Calculated properties

CuAl2Se3I (Cm) was studied in DFT-LDA, where its effective mass of electrons equals 0.16 m_0.
Within r²SCAN, CsInCl2 (R-3m) (at the lattice parameters of CsInBr2) is found to have an avg. NN distance rNN of 3.438 Å and an average of the 6 shortest interatomic distances from the Cl site of 3.490 Å.
Within r²SCAN, Mn2NiPt9 (P-3m1) (ε_biax = +1.6% in the (0001) plane) is found to have a frequency of the lowest Γ-point optical mode (negative values denote imaginary frequencies) of -73.61 1/cm.
BaPb2Te3 (P-3m1) was studied in MS-B86bl, where its harmonic mean of the directional hole effective masses equals 0.329 m_0.
Ga4PAs2Sb (I-42m) was studied in GGA-PBEsol, where its aggregate shear-wave velocity VS equals 2.840 km/s and its ΘD (elastic) equals 328.4 K.
In3AlP4 (R3m) was studied in HSE, where its average volume per atom equals 24.3 Å^3/atom.
Within HSE03, Sr2CaZr3N6 (C2/m) is found to have a calculated energy band gap of 1.08 eV.
Within TPSSh, Ba2LaRuO6 (P-1) (ε_biax = +1% in the (100) plane) (remark: not the ground state) is found to have a maximum site-projected spin moment of 2.069 μ_B. As measured, unstrained Ba2LaRuO6 (P-1) has an ordered moment of 1.96 μB (powder, for Ru, neutron diffraction).